First-principles data

orthorhombic Ba3Al2Pb2 (Immm, orthorhombic); PET-MAD-S 1.6 (machine-learned potential); V/N: 37 Å^3/atom
orthorhombic Hf3NbO8 (Pmm2, orthorhombic); DFT (r2SCAN) (remark: doubtful); average DOS within approximately ±0.4 eV of the Fermi level: 0.310 states/eV per atom
Ag2Ta8O21 (C2/m); DFT (r2SCAN); effective mass of electrons: 1.73 m_e
TaGe2 (I4/mmm); DFT (r2SCAN); V/N: 16 Å^3/atom; vs observed: TaGe2 (P6222): volume = 15.79 Å³/atom (diffraction)
orthorhombic Fe5Co2 (Fmmm, orthorhombic), (001) biaxial strain, ε = +2.4%; DFT (r2SCAN); net spin moment: 2.4 μB/atom
cubic Sn (Fm-3m, cubic); DFT (PBEsol); density ρ: 7.409 g/cm³; average nearest-neighbor distance: 3.351 Å; cell parameter a: 4.739 Å; shortest interatomic distance involving Sn: 3.351 Å; vs observed: Sn (A5, I41/amd): density = 7.3 g/cm³ (298 K)
cubic CsRbZrI6 (F-43m, cubic); DFT (PBEsol); V/N: 42 Å^3/atom
tetragonal ordered Mg0.75Zn0.25O (P4/mmm, tetragonal), under 20 GPa; DFT (PBEsol); V/N: 9 Å^3/atom